Task: estimate the PBEsol result for B2 VRu (space group Pm3̄m) (shear strain of +5.4% between the [001] and [110] directions).
Answer: average DOS within approximately ±0.2 eV of the Fermi level 1.544 states/eV per atom, average electron speed at the Fermi level 3.083 10⁵ m/s, ħω_p (directional average) 5.981 eV, ⟨ρλ⟩ (orientational average) 5.117 10⁻¹⁶ Ω m², ΔE vs. the undeformed cell 13.87 meV per atom and τ 6.142 GPa

Q: What does r²SCAN give for Nb₂W₂CN (space group P4mm)?
A: The electrical resistivity at 300 K is 23.3 μΩ·cm.

Experiment gives CaCrO4 (I41/amd) a volume of 13.89 Å³/atom (diffraction).
Q: What does PET-OMAD-S (machine-learned potential) give for CaCrO₄ (calcium chromate(VI)) (space group I4₁/amd)?
A: The V/N is 13.5 Å^3/atom.

Q: What does PBEsol give for Al3Pb (space group Pm-3m) (remark: doubtful)?
A: The average DOS within approximately ±0.4 eV of the Fermi level is 0.479 states/eV per atom.

Task: estimate the PBEsol result for zinc-blende aluminum monophosphide ((001) in-plane biaxial strain of -1%).
Answer: CBM effective mass 0.32 mₑ

Q: What does LDA give for B1 zirconium(IV) carbide?
A: The average DOS within approximately ±0.4 eV of the Fermi level is 0.159 states/eV per atom.

Q: What does PBEsol give for Li2CN2 (space group I4/mmm) (+2% uniaxial strain along [001], other dimensions held)?
A: The mean nearest-neighbour distance is 1.572 Å, the shortest Li–X distance (X in the first shell) is 2.075 Å and the maximum first-shell bond length around lithium is 2.075 Å.

Task: estimate the PET-OMAD-S (machine-learned potential) result for 2H-YCuO₂.
Answer: Tr(κ_L)/3 at 300 K 18.85 W/m-K, lattice thermal conductivity κ_⊥ (normal to c) at 300 K 15.95 W/m-K, c-axis component of the lattice thermal conductivity tensor at 300 K 24.66 W/m-K and κ_l,avg (300 K, no isotope scattering) 19.05 W/m-K

As measured, unstrained SiC (cubic, F-43m) has a smallest direct gap of 6.0 eV (300 K).
Task: estimate the PBE0 result for 2H-SiC (space group P63mc) (+1.6% biaxial strain in the (11-20) plane, other dimensions held).
Answer: calculated direct band gap 5.762 eV

Task: estimate the SCAN result for θ-tantalum(III) nitride (space group P6̄m2).
Answer: average DOS within approximately ±0.2 eV of the Fermi level 0.030 states/eV per atom

Q: What does r²SCAN give for Nb₂MoN₃ (space group P6̄m2)?
A: The V/N is 10.6 Å^3/atom.

Measurements on CdS (P63mc) find a formation enthalpy of -161.9 kJ/mol (hexagonal).
Q: What does revPBE+D3(BJ) give for wurtzite cadmium monosulfide?
A: The E_form is -0.72 eV/atom.